r²SCAN run on Sc3Zn2Ga (P-3m1) (remark: without LO-TO splitting) finished: highest phonon wavenumber at q = 0 (without LO–TO splitting) = 237 cm⁻¹
GGA-PBEsol run on AgSnBr3 (P1) (remark: without LO-TO splitting) finished: highest phonon wavenumber at q = 0 (without LO–TO splitting) = 159 cm⁻¹
rVV10 run on P2Se (P21/m), -0.75% biaxial strain in the (001) plane (remark: without LO-TO splitting) finished: highest phonon wavenumber at q = 0 (without LO–TO splitting) = 439 cm⁻¹
PET-OMat-S (machine-learned potential) run on gupeiite (triiron silicide), -1.6% uniaxial strain along [001] (remark: without LO-TO splitting) finished: highest phonon wavenumber at q = 0 (without LO–TO splitting) = 341 cm⁻¹
GGA-PBEsol run on Ti2Rh4Ni2B (I4/mmm) (remark: without LO-TO splitting) finished: highest phonon wavenumber at q = 0 (without LO–TO splitting) = 681 cm⁻¹
HSE run on Nb5Mo (Cmmm), -3.6% uniaxial strain along [010], other dimensions held (remark: doubtful: differences from other cells or methods may come from unequal k-meshes, smearings or other settings; without LO-TO splitting) finished: highest phonon wavenumber at q = 0 (without LO–TO splitting) = 258 cm⁻¹
GGA-PBEsol run on Al2SiS (I-42d), +2% uniaxial strain along [100] (remark: without LO-TO splitting) finished: highest phonon wavenumber at q = 0 (without LO–TO splitting) = 462 cm⁻¹
MACE-MPA-0 (machine-learned potential) run on TaNbMoAl (P4mm) (remark: without LO-TO splitting) finished: highest phonon wavenumber at q = 0 (without LO–TO splitting) = 274 cm⁻¹
GGA-PBEsol run on V2Sn (I4/mmm), +2% biaxial strain in the (100) plane (remark: without LO-TO splitting) finished: highest phonon wavenumber at q = 0 (without LO–TO splitting) = 288 cm⁻¹
PET-MAD-S 1.6 (machine-learned potential) run on L12 Pt3Cd (remark: without LO-TO splitting) finished: highest phonon wavenumber at q = 0 (without LO–TO splitting) = 185 cm⁻¹
PET-OMAD-S (machine-learned potential) run on HfNb2Mo (P4/mmm), +4.5% shear strain between [001] and [100] (remark: without LO-TO splitting) finished: highest phonon wavenumber at q = 0 (without LO–TO splitting) = 214 cm⁻¹
SevenNet-0 (machine-learned potential) run on CoZrF6 (cobalt hexafluorozirconate) (R-3), at 3 GPa (remark: without LO-TO splitting) finished: highest phonon wavenumber at q = 0 (without LO–TO splitting) = 556 cm⁻¹
CHGNet 0.3.0 (machine-learned potential) run on ZnPd2Cu (Fm-3m), +1.6% biaxial strain in the (110) plane (remark: without LO-TO splitting) finished: highest phonon wavenumber at q = 0 (without LO–TO splitting) = 162 cm⁻¹
LDA run on NbN (niobium nitride) (Pm-3m), on the lattice of NbO (remark: without LO-TO splitting) finished: highest phonon wavenumber at q = 0 (without LO–TO splitting) = 567 cm⁻¹
MACE-MPA-0 (machine-learned potential) run on Ge4AsP3 (I4mm), at 6 GPa (remark: without LO-TO splitting) finished: highest phonon wavenumber at q = 0 (without LO–TO splitting) = 314 cm⁻¹
AM05 run on layered hexagonal MgMoN2, -1% uniaxial strain along [0001] (remark: without LO-TO splitting) finished: highest phonon wavenumber at q = 0 (without LO–TO splitting) = 794 cm⁻¹
r2SCAN+D3(BJ) run on MgTe (magnesium telluride) (R-3m), -0.5% biaxial strain in the (0001) plane (remark: without LO-TO splitting) finished: highest phonon wavenumber at q = 0 (without LO–TO splitting) = 266 cm⁻¹
PET-OMAD-S (machine-learned potential) run on ScTiRh (P-62m) (remark: without LO-TO splitting) finished: highest phonon wavenumber at q = 0 (without LO–TO splitting) = 286 cm⁻¹
optB88-vdW run on HfS3 (hafnium trisulfide) (P21/m), +3% uniaxial strain along [100] (remark: without LO-TO splitting) finished: highest phonon wavenumber at q = 0 (without LO–TO splitting) = 497 cm⁻¹ [measured: unstrained HfS3 (monoclinic P2_1/m, P21/m): highest zone-centre phonon 524 cm⁻¹ (single crystal, 300 K, Raman)]
GGA-PBEsol run on PdPtAgGa (I4/mmm) (remark: without LO-TO splitting) finished: highest phonon wavenumber at q = 0 (without LO–TO splitting) = 229 cm⁻¹
MEAM (force field) run on Cu3Au-type VPt3, -2% uniaxial strain along [111] (remark: without LO-TO splitting) finished: highest phonon wavenumber at q = 0 (without LO–TO splitting) = 355 cm⁻¹
HSE run on Ba2Au4ZnGaIn2 (C222) (remark: without LO-TO splitting) finished: highest phonon wavenumber at q = 0 (without LO–TO splitting) = 148 cm⁻¹
GGA-PBEsol run on ordered Cd0.75Zn0.25Se (P-43m) (remark: without LO-TO splitting) finished: highest phonon wavenumber at q = 0 (without LO–TO splitting) = 195 cm⁻¹
MACE-MPA-0 (machine-learned potential) run on CaYCu4 (F-43m) (remark: without LO-TO splitting) finished: highest phonon wavenumber at q = 0 (without LO–TO splitting) = 178 cm⁻¹